Calculated properties

## Sn2Zn3S3Se2 [R3m]
PET-OMat-S (machine-learned potential) results
formation energy: -0.52 eV per atom

## NbMoWReSe8 [Pmm2]
vdW-DF results
volume: 23.4 Å³ per atom

## CBr3F [Pnma], at 6 GPa
PET-OMAD-S+D3(BJ) (machine-learned potential) results
remark: without LO-TO splitting
highest zone-center phonon: 1037 cm⁻¹

## CdHg3MgTe5 [R3m], at 1.5 GPa
MACE-MPA-0 (machine-learned potential) results
volume: 35.1 Å³ per atom

## MnSeTe [P3m1, No. 156]
PBEsol+SOC results
computed band gap: 0.00 eV

## Ag2HgSe2SiTe2 [Cm, No. 8], 50% unlike-species pairs, Cm ordering
PBEsol results
volume: 27.8 Å³ per atom

## hexagonal rubidium hexafluoromanganate(IV), alternating spin-up and spin-down (0001) planes
r2SCAN results
volume: 16.0 Å³ per atom
observed: Rb2MnF6 (P63mc): volume = 15.67 Å³/atom (diffraction)

## C24H18N6 [P-1, No. 2], +2.4% (010) biaxial strain
TASK results
computed band gap: 0.25 eV